Calculated properties

Zr$_2$NbCo$_6$Sn$_3$ (space group Immm, orthorhombic)
functional: HSE06
net spin moment: 0.58 μB/atom

LaIn$_2$NC$_2$ (space group P$\bar{3}$m1, trigonal)
functional: WC
remark: without LO-TO splitting
maximum zone-center phonon frequency (no LO-TO splitting): 446 cm⁻¹

Cu$_2$Bi$_2$O$_2$SSe (space group P4mm, tetragonal), -2.4% strain applied along the [001] axis
functional: HSE06+D3(BJ)
computed E$_{gap}$: 1.36 eV
measured: unstrained BiCuOS0.5Se0.5 (alloy, P4/nmm): band gap 0.89 eV (infrared diffuse reflectance)

Ir$_3$P$_3$I$_5$Cl (space group P31m, trigonal)
functional: r2SCAN+D3(BJ)
formation enthalpy: -0.49 eV per atom

Al$_4$CN$_2$O (space group I$\bar{4}$2m, tetragonal), at 12 gigapascals
functional: DD-r2SCANH
computed E$_{gap}$: 3.77 eV

Cs$_2$CdCl$_2$Br$_2$ (space group I4/mmm, tetragonal)
functional: PBEsol
remark: doubtful
harmonic mean of the directional hole effective masses: 2.545 m_e

Tl$_3$InP$_2$Bi$_2$ (space group C2, monoclinic)
functional: r2SCAN+rVV10+SOC
formation enthalpy: 0.12 eV per atom

Cd$_2$Sn$_2$AsSb$_3$ (space group C2, monoclinic)
functional: PBEsol
bulk elastic modulus: 45 GPa

PdNi4AlP (space group P4/mmm)
functional: PBEsol
density of states N(E) averaged over approximately E$_F$ ± 0.2 eV: 0.185 states/eV per atom
Voigt–Reuss–Hill shear modulus: 98.72 GPa
Hill Young's modulus E$_H$: 255.4 GPa
second-order elastic constant C$_{11}$: 310.8 GPa
second-order elastic constant C$_{12}$: 168.7 GPa
second-order elastic constant C$_{13}$: 140.5 GPa

Ba$_3$Ti$_2$O$_7$ (space group Fmm2, orthorhombic)
functional: HSE06+BSE
E$_b$^exc of the direct-exciton ground state: 0.485 eV
BSE refractive index at 589 nm: 2.307

NaLuO$_2$ (space group P6$_3$/mmc, hexagonal), uniaxial strain ∥ [1$\bar{1}$00]: +2%, transverse dimensions constant
functional: r2SCAN
lowest Γ-point phonon frequency excluding acoustic modes (imaginary reported as negative): 29.06 cm⁻¹
mean clamped-ion dielectric constant: 3.414
n$_{avg}$ (long-wavelength limit, mean over directions): 1.848

V$_2$Mn (space group I4/mmm, tetragonal), -0.5% (110) biaxial strain
functional: MS-B86bl
density of states N(E) averaged over approximately E$_F$ ± 0.2 eV: 0.483 states/eV per atom
⟨v$_F$⟩: 5.037 10⁵ m/s
strain energy per atom: 0.895 meV atom⁻¹
mean in-plane normal stress in the tension-positive convention: -2.362 GPa

YGe$_3$ (space group Cmcm, orthorhombic), +2.4% (010) biaxial strain
functional: rev-vdW-DF2
remark: without LO-TO splitting
maximum zone-center phonon frequency (no LO-TO splitting): 232 cm⁻¹

TaNb$_2$Hg$_6$In$_3$ (space group Cmmm, orthorhombic)
functional: LDA
remark: doubtful: it includes the strain energy of another functional's geometry
formation enthalpy: 0.19 eV per atom

TiIrCoGe (space group I-4m2), +2% uniaxial strain along [001]
functional: r2SCAN
mean atomic volume: 13.4 A^3/atom

LaRu$_2$Ge$_2$ (space group I4/mmm, tetragonal)
functional: optB88-vdW
computed E$_{gap}$: 0.00 eV